DFT results

Calculations on the rhombohedral Pb2SSe (11-20) surface in R-3m (8.5 Å film) with HSE06@PBE yield a calculated Eg^dir of 1.759 eV. Experiment gives bulk PbS0.5Se0.5 (alloy, Fm-3m) a band gap of 0.33 eV (300 K).

Calculations on the orthorhombic Sn2F3I (110) surface in Cmcm (12.2 Å film) with PBEsol+D3 yield a calculated Eg^dir of 2.730 eV.

Calculations on the (010) surface of In4N3Cl3 in Cm (7.6 Å film) with r²SCAN+rVV10 yield a calculated Eg^dir of 0.450 eV.

With DFT-PBE, we obtain for the (010) surface of Ca4PAsI2 in C2/m (8.7 Å film) a calculated Eg^dir of 1.381 eV.

Calculations on the perovskite magnesium metagermanate (001) surface (7.4 Å film) with LAK yield a calculated Eg^dir of 2.568 eV. When bulk MgGeO3 (Pbca) is measured, the optical gap is 5.68 eV (polycrystal, 295 K, diffuse reflectance).

Calculations on a sheet of In2TeSe in P63mc (1 layer) with rev-vdW-DF2 yield a calculated Eg^dir of 1.048 eV.

With PBE0@PBE, we obtain for the (001) surface of orthorhombic KNaTe (potassium sodium telluride) in Pnma (9.4 Å film) a calculated Eg^dir of 3.173 eV.

Calculations on a film, in (110) orientation, of boron antimonide (about 8 Å thick, with P for the outermost Sb) with DFT-PBE yield a calculated Eg^dir of 0.365 eV.

With DFT-PBEsol, we obtain for the (11-20) surface of GeSi3 in P3m1 (3.9 Å film, hydrogen-capped) a calculated Eg^dir of 3.092 eV.

With DFT-HSE06, we obtain for the (0001) surface of corundum-type In2O3 in R-3c (9.7 Å film) a calculated Eg^dir of 2.876 eV. In experiments on bulk In2O3 (cubic bixbyite, Ia-3), the band gap is 2.7 eV (single crystal, photoemission).

Calculations on the tetragonal zirconium germanate (001) surface in I4_1/a (5.3 Å film) with HSE06@PBE yield a calculated Eg^dir of 5.812 eV.

With HSE06@PBE, we obtain for HfSiC2 in R3m a calculated Eg^dir of 2.122 eV.

With DFT (LDA), we obtain for an isolated sheet of monoclinic BiSb3Se4Te2 in Pm (1 layer) a calculated Eg^dir of 1.090 eV.

With GLLB-SC, we obtain for the (11-20) surface of GaAlN2 in P3m1 (9.5 Å film) a calculated Eg^dir of 4.214 eV.

Calculations on CuPt-ordered In2PAs with HSE06@PBE yield a calculated Eg^dir of 0.729 eV.

With HSE06@PBE, we obtain for GaNbO4 in C2/m a calculated Eg^dir of 5.841 eV.

Calculations on an isolated sheet of monoclinic Ga2SeS in C2/m (2 layers) with r²SCAN+rVV10 yield a calculated Eg^dir of 2.243 eV.

Calculations on the orthorhombic titanium orthosilicate (100) surface in Cmmm (15.6 Å film) with DFT-HSE06 yield a calculated Eg^dir of 2.473 eV.

Calculations on the trigonal Cd2SSe (11-20) surface in P3m1 (8.4 Å film) with HSE06@PBE yield a calculated Eg^dir of 2.575 eV.

With HSE06@PBE, we obtain for the (100) surface of Ga4AlAs5 in Imm2 (6.0 Å film) a calculated Eg^dir of 1.055 eV. In the lab, Al0.2Ga0.8As (alloy, F-43m) shows a band gap of 1.7 eV (film, host layers of quantum well solar cell).

With DFT (LDA), we obtain for an isolated sheet of trigonal MoSeTe in P-3m1 (3 layers) a calculated Eg^dir of 1.329 eV.

Calculations on the (10-10) surface of h-MgO in P63/mmc (18.1 Å film) with HSE06@PBE yield a calculated Eg^dir of 4.696 eV. In the lab, bulk MgO (Fm-3m) shows a band gap of 7.8 eV (direct).

Calculations on an isolated sheet of trigonal InGaSSe in P3m1 (3 layers) with HSE06@PBE yield a calculated Eg^dir of 1.637 eV.

With r²SCAN+D3(BJ)-ATM, we obtain for the (10-10) surface of trigonal Cu2InAlO4 (copper indium aluminum oxide) in P-3m1 (13.3 Å film) a calculated Eg^dir of 1.059 eV.

With PBE0@PBE, we obtain for the (10-10) surface of trigonal MgCd2O3 (magnesium cadmium oxide) in P-3m1 (5.6 Å film) a calculated Eg^dir of 2.582 eV.

Calculations on the (11-20) surface of trigonal CdZn3O4 (cadmium zinc oxide) in P3m1 (8.4 Å film) with r²SCAN+D3(BJ) yield a calculated Eg^dir of 1.303 eV. Experimentally, CdZn3O4 (alloy, P63mc) has a band gap of 2.46 eV (film, near-band-edge luminescence).

With DFT-r2SCAN, we obtain for an isolated sheet of rhombohedral cadmium(II) chloride in R-3m (1 layer) a calculated Eg^dir of 4.676 eV. Experimentally, bulk CdCl2 (R-3m) has a band gap of 6.4 eV (single crystal, near-normal-incidence reflectance).

Calculations on the monoclinic Al3PAsSb (010) surface in Cm (8.2 Å film) with DFT-PBEsol yield a calculated Eg^dir of 1.204 eV.

With DFT (LDA), we obtain for orthorhombic Cd2HgSTe2 in Imm2 (remark: doubtful: the gap is so narrow that the bands may be crossed or inverted) a calculated Eg^dir of 0.017 eV.

Calculations on a sheet of α-SnO in P4/nmm (2 layers) with DFT (LDA) yield a calculated Eg^dir of 2.138 eV. As measured, bulk SnO (P4/nmm) has a smallest direct gap of 2.27 eV.

Calculations on a sheet of HfPtS4 in P2/m (1 layer) with DFT-HSE06 (remark: doubtful: the cell's symmetry or starting geometry may have kept it from a lower structure) yield a calculated Eg^dir of 2.071 eV.

With HSEsol, we obtain for the (010) surface of orthorhombic InGa3AlAs5 (indium gallium aluminum arsenide) in Imm2 (8.1 Å film) a calculated Eg^dir of 1.786 eV.